crystal  symmetry  system  method  remark  EA [eV]  lab value
Cr4O4BrCl3  -  2D form  PBE+U  doubtful  4.80  -
Al3Ga2InSb6(100) surface  No. 5  d_slab = 20.0 Å  LDA  -  4.29  -
HgCdAsI(11-20) surface  No. 160  d_slab = 9.2 Å  LDA  -  4.45  -
GaLuO3(001) surface  No. 12  d_slab = 11.9 Å  PBE+D3(BJ)  -  4.79  -
ZrTiSn2S8  P2  sheet, 2 layers  LDA  -  6.02  -
Ge5Si(010) surface  No. 44  H-terminated 6.0 Å slab  LDA  -  3.52  -
zinc-blende SnGe(110) surface  -  H-terminated 11.0 Å slab  PW91  -  4.27  -
Cs2SnI6  Fm-3m  (111) surface, 7.0 Å film  GGA-PBE  -  5.05  -
lead monoxide  -  2D form  LAK  -  1.78  -
Zn2SeTe(11-20) surface  No. 160  d_slab = 8.3 Å  GGA-PBEsol  -  3.68  -
ZnCdO2  P4/mmm  (110) surface, 4.5 Å film  r²SCAN+D4  -  4.29  -
TaPO5  -  (100) film, about 10 Å thick (on the ordered crystal's own axes)  HSE06@PBE  -  4.35  -
gallium(III) nitride(10-10) surface  -  d_slab = 11.0 Å  GGA-PBEsol  -  4.12  electron affinity 4.06 eV ((10-10) face, scanning tunnelling spectroscopy in vacuum)
monoclinic sodium hydroxide(010) surface  -  d_slab = 8.4 Å  r²SCAN  -  1.19  -
gallia  -  slab model of the (100) surface, approximately 12 Å thick, with Al on the outermost Ga sites  HSE06@PBE  -  3.46  -
HfSnS4  C2/m  sheet, 2 layers  LDA  -  6.53  -
SiHfO4(100) surface  No. 125  d_slab = 7.5 Å  r²SCAN  -  3.33  -
In2SeS  R3m  sheet, 2 layers  HSE06@PBE  doubtful  4.61  -
SnCdSb2(11-20) surface  No. 160  d_slab = 9.4 Å  LDA  -  4.55  -
LaOBiSeS  -  2D form  PBEsol+D3(BJ)  -  4.44  -
ferroelectric LN(11-20) surface  -  d_slab = 5.2 Å  HSE06@PBE  -  2.07  LiNbO3 (R3c): electron affinity 1.5 eV
Bi2Te2S  R-3m  sheet, 3 layers  r²SCAN+rVV10  -  4.57  -
thallous fluoride-I  -  2D form, layer count 4  HSE06@PBE  -  2.56  -
GaAlN2(11-20) surface  No. 156  d_slab = 9.5 Å  GGA-PBE  -  3.58  -
GaSc3N4(100) surface  No. 139  d_slab = 11.2 Å  r²SCAN  -  2.72  -
cotunnite-type CaH2  Pnma  (010) surface, 7.1 Å film  RPBE  -  1.14  -
PtSnTeSSe2  -  2D form  HSE06@PBE  doubtful  4.24  -
zinc-blende aluminum nitride(110) surface  -  d_slab = 18.5 Å  GGA-PBE  -  2.72  AlN (phase not stated): electron affinity 1.9 eV (clean surface, approximate)
GeSi3(010) surface  No. 44  H-terminated 6.4 Å slab  HSE06@PBE  -  3.26  -
cadmium telluride(110) surface  -  d_slab = 14.0 Å  LDA  -  4.09  CdTe (F-43m): electron affinity 4.28 eV
zinc(II) oxide(10-10) surface  -  d_slab = 11.4 Å  r²SCAN  -  4.79  electron affinity 4.6 eV (single crystal, (10-10) face, sputtered and annealed, extrapolated to time zero after annealing, ARUPS)
GaInNSb(11-20) surface  No. 160  d_slab = 5.8 Å  r²SCAN  -  4.74  -